First-principles data

Formula, Symmetry, Case, Theory, Remark, Result, measured
rhombohedral Cu2Pd3, R-3m, using the Ni3Cu2 cell parameters, r2SCAN meta-GGA, -, DOS near EF (about ±0.2 eV) 0.703 states/eV per atom, -
rhombohedral TcCaF6, R-3, "biaxial ε∥ = -2%, (0001) plane", r2SCAN meta-GGA, "doubtful: the average over energy may be far from the value at the Fermi level itself, and can even change the other way", DOS near EF (about ±0.2 eV) 1.913 states/eV per atom, -
tetragonal Pd7V, I4/mmm, -, DFT (PBEsol), -, DOS near EF (about ±0.2 eV) 1.034 states/eV per atom, -
L10 NiPt, P4/mmm, -, DFT-LDA, -, DOS near EF (about ±0.2 eV) 1.857 states/eV per atom; average Fermi velocity 2.906 10⁵ m/s; maximum site-projected spin moment 0.001 Bohr magnetons; spin polarization near the Fermi level -25.36 %, "Ni0.5Pt0.5 (alloy, Fm-3m): ordered moment = 0.28 μB (for Ni, magnetic diffuse neutron scattering)"
hexagonal Cu3Ge, P63/mmc, -, WC, -, DOS near EF (about ±0.2 eV) 0.266 states/eV per atom, -
monoclinic CoRuSr2O6, C2/m, -, BLYP, -, DOS near EF (about ±0.2 eV) 1.072 states/eV per atom, -
tetragonal Rb3O4F, I4/mmm, -, WC, -, DOS near EF (about ±0.2 eV) 1.433 states/eV per atom, -
monoclinic Ti2FeS4, C2/m, 2 GPa, TM, -, DOS near EF (about ±0.2 eV) 0.529 states/eV per atom, -